Computed values

Task: estimate the PW91 result for RhCo in P-3m1 (under uniaxial strain of +1% in the [11-20] direction).
Answer: density of states within about 0.4 eV of the Fermi level 1.300 states/eV per atom and largest spin moment on one atom 1.734 μB

Q: What does GFN1-xTB (tight binding) give for ordered W0.75Mo0.25S2 in Imm2 (ε_biax = -3% in the (010) plane) (remark: doubtful)?
A: The mean electron effective mass is 0.90 m_e.

Q: What does GGA-PBEsol give for cubic SrTiO3 in Pm-3m?
A: The bulk modulus is 185 GPa.
Experiment gives it a bulk modulus of 174.1 GPa (adiabatic).

Q: What does Stillinger-Weber (force field) give for Cd4Te3Se in P-43m (-3% biaxial strain in the (111) plane)?
A: The lowest optical phonon at the zone centre (negative if imaginary) is 74.36 cm⁻¹.

Q: What does PBE0@PBE give for ordered MgSe0.75S0.25 in Pm-3m?
A: The calculated smallest direct gap is 3.446 eV.

Task: estimate the MS2 result for L12 PdCu3 in Pm-3m (on the lattice of AuCu3).
Answer: density of states within about 0.2 eV of the Fermi level 0.379 states/eV per atom

Task: estimate the rigid-ion Morse (force field) result for ZrTiO4 in Cmmm (remark: without LO-TO splitting).
Answer: highest zone-center phonon frequency 910 cm-1
When ZrTiO4 (zirconium titanate, Zr/Ti disordered, Pbcn) is measured, the highest zone-centre phonon is 790 cm⁻¹ (powder, Raman spectroscopy).

Q: What does HSE06@PBE give for ZrSiC2 in P3m1 (P3m1 order with 38% unlike pairs)?
A: The calculated band gap is 1.7 eV.

Q: What does r²SCAN give for TaNbSe5 in Pmm2?
A: The hole mass (harmonic mean over directions) is 0.871 m_e.

Q: What does GGA-PBE give for Ba2TiVS6 in P-3m1 (ε_biax = +2% in the (0001) plane) (remark: doubtful)?
A: The density of states within about 0.2 eV of the Fermi level is 0.344 states/eV per atom and the spin polarisation near the Fermi level is 21.09 %.

Q: What does AM05 give for ordered Sc0.5In0.5N in P4/nmm (remark: doubtful)?
A: The hole mass (harmonic mean over directions) is 0.497 m_e.

Task: estimate the SevenNet-0 (machine-learned potential) result for Sr2HfRuO6 in P4/mmm (at a pressure of 5 GPa).
Answer: volume 13 Å³/atom